Simulation summary

PW91 run on tetragonal yttrium gallium nitride YGaN2 (space group P-4m2, no. 115) finished: Debye temperature ΘD from the average sound velocity = 361.3 K
PBEsol run on tetragonal ordered W0.5Mo0.5GeSi (space group P4/mmm, no. 123) finished: unit-cell edge length a = 3.247 Å, lattice parameter c = 8.008 Å, calculated density = 9.463 g/cc, nearest-neighbor distance averaged over all atoms = 2.623 Å
PET-OMAD-S (machine-learned potential) run on K4HI3 (space group Pm-3m) finished: ΔHf = -1.18 eV atom⁻¹
BLYP+D3 run on tetragonal Al2GaSb2As (space group I-4m2, no. 119) (remark: without LO-TO splitting) finished: top zone-centre optical mode = 341 cm-1
PBEsol run on cubic ordered YAs0.25P0.75 (space group Pm-3m, no. 221) finished: calculated density = 4.844 g/cc, nearest-neighbor distance averaged over all atoms = 2.820 Å, unit-cell edge length a = 5.640 Å, average distance between As and its 6 nearest neighbours = 2.820 Å, average distance between P and its 6 nearest neighbours = 2.820 Å
vdW-DF-C09 run on SrCd2As2 (space group P-3m1) finished: calculated E_gap = 0.24 eV
PBEsol run on L12 Al3Zr (space group Pm-3m, no. 221) finished: elastic constant C44 = 79.86 GPa, νH = 0.232, longitudinal sound velocity vl (polycrystalline) = 6.939 km/s, transverse acoustic velocity vT in polycrystalline form = 4.098 km/s, Debye temperature ΘD from the average sound velocity = 527.3 K; vs experimental value: Al3Zr (I4/mmm): Poisson's ratio 0.19 (single crystal), Debye temperature 575 K (from elastic constants, from measured room-temperature elastic constants)
PBE run on Li2AlZn (space group Pmma), 2 + 2 superlattice finished: DOS near EF (about ±0.4 eV) = 0.230 states/eV per atom
r²SCAN run on LaAuGe (space group P63mc), +1.6% uniaxial strain along [0001], other dimensions held finished: nearest-neighbor distance averaged over all atoms = 2.813 Å, min. Ge–1NN distance = 2.604 Å, maximum first-shell bond length around germanium = 2.604 Å
r2SCAN+D4 run on SiC (space group P3m1), -0.75% biaxial strain in the (0001) plane finished: strain energy per atom = 2.421 meV/atom, mean in-plane normal stress in the tension-positive convention = -4.579 GPa
WC run on AgNi2Sn (space group Fm-3m) finished: DOS near EF (about ±0.2 eV) = 0.549 states/eV per atom, ⟨vF⟩ = 6.331 10⁵ m/s
PBEsol run on GaAlP2 (space group P3m1), +2% biaxial strain in the (0001) plane finished: unit-cell edge length a = 3.924 Å, lattice parameter c = 6.278 Å, calculated density = 3.147 g/cc, nearest-neighbor distance averaged over all atoms = 2.376 Å, min. Al–1NN distance = 2.380 Å, maximum first-shell bond length around aluminum = 2.388 Å